DFT results

SrMn2N2 (P-3m1); DFT (r2SCAN); cell volume per atom 13.8 Å3/atom
HfZrO4 (Pc); G0W0 from r²SCAN; minimum direct gap from r²SCAN-based G₀W₀ 6.32 eV; lowest direct bandgap relative to the fundamental bandgap (one-shot GW from r2SCAN) 0.28 eV
Ti6OsGe (Pm-3); DFT (r2SCAN); largest local moment 0.46 μB; net magnetization 0.35 T; magnitude of the spin polarization at the Fermi level 13 %; energy of the lowest non-ferromagnetic order relative to the ferromagnetic state 10 meV per magnetic atom
W<sub>2</sub>MoSe<sub>6</sub> (P-62m); DFT (r2SCAN); net magnetic moment μ 0.00 μ_B/atom
CrP2 (Pnnm); r²SCAN+rVV10; largest local moment 2.18 μB; net magnetization 0.00 T; energy of the lowest non-ferromagnetic order relative to the ferromagnetic state -127.3 meV per magnetic atom
Sr<sub>2</sub>BeO<sub>3</sub> (C2/m); DFT (r2SCAN); net magnetic moment μ 0.00 μ_B/atom
LiNb3O8 (P21/c); hybrid DFT (HSE06); cell volume per atom 11.4 Å3/atom; vs experiment: volume = 11.40 Å³/atom (diffraction)
CoGaCrS4 (P3m1); r²SCAN+rVV10; largest local moment 2.73 μB; net magnetization 0.00 T; energy of the lowest non-ferromagnetic order relative to the ferromagnetic state -87 meV per magnetic atom